Crystal & Space group & System & experiment & Functional & Remark & Result \\
\hline
β-Sn & I4_1/amd, no. 141 & +1% strain along the [001] axis, no transverse cell relaxation & - & SCAN & - & average DOS within approximately ±0.2 eV of the Fermi level 0.457 states/eV per atom; average Fermi velocity 13.15 10⁵ m/s; E(ε) − E(0) 0.760 meV atom⁻¹; σ (uniaxial, tension positive) 0.874 GPa \\
ordered Al0.75In0.25Se & Pm-3m, no. 221 & +0.8% uniaxial strain parallel to [110] & - & hybrid DFT (HSE06) & - & lowest optical phonon frequency at Γ (imaginary shown as negative) 51.20 cm-1 \\
Sc2S3 & R-3, no. 148 & - & - & DFT (PBEsol) & - & volume 21.1 Å³/atom \\
BaMnSn & P4/nmm, no. 129 & - & - & DFT (r2SCAN) & - & crystallographic density Dx 5.513 g/cc; ⟨dNN⟩ 3.101 Å; cell parameter a 4.824 Å; unit-cell edge length c 8.052 Å; average of the 9 shortest interatomic distances from the Ba site 3.592 Å \\
ordered Mg0.25Hg0.25Zn0.5Se & P-4m2, no. 115 & -3% (001) biaxial strain & - & hybrid DFT (HSE06) & - & cell parameter a 4.026 Å; unit-cell edge length c 12.26 Å; crystallographic density Dx 5.615 g/cc; ⟨dNN⟩ 2.497 Å; minimum first-shell coordination distance d_min of Mg 2.553 Å; longest Mg–X distance (X = first-shell neighbor) 2.553 Å \\
Na4OBrI & I4mm, no. 107 & - & - & DFT (r2SCAN) & doubtful & reciprocal of the direction-averaged inverse hole effective mass 2.454 m0 \\
CoRuAu2 & I-4m2, no. 119 & using the RuRhAu2 cell parameters & - & LDA (VWN) & - & average DOS within approximately ±0.2 eV of the Fermi level 1.122 states/eV per atom; average Fermi velocity 2.460 10⁵ m/s; near-EF spin polarization -31.05 %; maximum spin magnetic moment on a single atom 1.845 μB \\
Ca5Se4Te & I4/m & - & - & hybrid DFT (HSE06) & - & Debye temperature from elastic constants 314.7 K \\
rock-salt ScN & Fm-3m & - & bulk modulus 221 GPa (powder, synchrotron XRD in a diamond anvil cell to 53.9 GPa) & DFT (r2SCAN) & - & bulk elastic modulus 213 GPa \\
Nb3Ni2 & I4/mmm, no. 139 & - & - & optB88-vdW & - & volume 15.4 Å³/atom \\
ZrW2MoSi8 & Pmmm, no. 47 & - & - & DFT (r2SCAN) & - & formation energy per atom -0.33 eV atom⁻¹ \\
AuCrS2 & R-3m, no. 166 & - & - & r²SCAN+rVV10 & - & magnetization M 0.00 μB per atom \\
MgSiSb2 & Pna2_1, no. 33 & - & - & DFT (PBEsol) & - & formation energy per atom -0.01 eV atom⁻¹ \\
Ti2TaAl3 & P2/m, no. 10 & - & - & PBEsol+DMFT & - & largest lasting magnetic moment of any d shell in the paramagnetic regime 0.209 μB; largest instantaneous d-shell magnetic moment 1.632 μB; quasiparticle mass enhancement factor m*/mb 1.170 \\
ordered In0.5Ga0.25Al0.25P & I-4, no. 82 & - & - & PET-MAD-S 1.6 (machine-learned potential) & - & κl,avg (300 K) 26.22 W/m·K; phonon thermal conductivity perpendicular to the c-axis at 300 K 27.14 W/m·K; phonon thermal conductivity along the c-axis at 300 K 24.39 W/m·K; Tr(κL)/3 at 300 K with zero isotopic mass variance 26.41 W/m·K \\
LuTiSbO6 & P312 & on the lattice of LuHfSbO6 & - & HISS & - & computed lowest direct band-gap energy E_dir 4.996 eV \\
cubic SrFeO3 & - & - & ordered moment 2.7 μB (cubic perovskite, for Fe, 77 K, stoichiometric, helical order) & r²SCAN+rVV10 & - & average DOS within approximately ±0.2 eV of the Fermi level 0.175 states/eV per atom; near-EF spin polarization 4.81 %; maximum spin magnetic moment on a single atom 3.226 μB \\
Mn2FeAl3 & P4/mmm & +6.75% shear strain between [001] and [110] & - & optB86b-vdW & - & computed VBM–CBM gap 0.00 eV \\
epsilon-Ag3Sn & Pmmn & +2% biaxial strain in the (001) plane, other dimensions held & - & SCAN+rVV10 & - & average DOS within approximately ±0.2 eV of the Fermi level 0.248 states/eV per atom; E(ε) − E(0) 10.07 meV atom⁻¹; mean in-plane stress (negative in compression) 3.890 GPa \\
SrEuCu2As2 & P-3m1, no. 164 & - & - & DFT (PBEsol) & - & polycrystalline shear wave velocity 2.614 km s⁻¹; Debye temperature from elastic constants 313.1 K \\
LaNbO4 & P2/c, no. 13 & - & LaNbO4 (C2/c): refractive index 2.087 (at 589 nm, least principal value) & DFT (PBEsol) & - & lowest optical phonon frequency at Γ (imaginary shown as negative) 111.0 cm-1; direction-averaged optical dielectric constant 5.006; orientationally averaged refractive index in the long-wavelength limit 2.237 \\
Li2RaGeSe4 & I-42m & +1.6% biaxial strain in the (001) plane & - & r²SCAN+D3(BJ)-ATM & - & E(ε) − E(0) 2.852 meV atom⁻¹; mean in-plane stress (negative in compression) 1.069 GPa \\
Ag2TeI6 & R-3, no. 148 & - & - & TM & - & average electron effective mass 1.38 m0 \\
GaBr2I & P6_3/mmc, no. 194 & - & - & PET-OMat-S (machine-learned potential) & - & volume 42.7 Å³/atom \\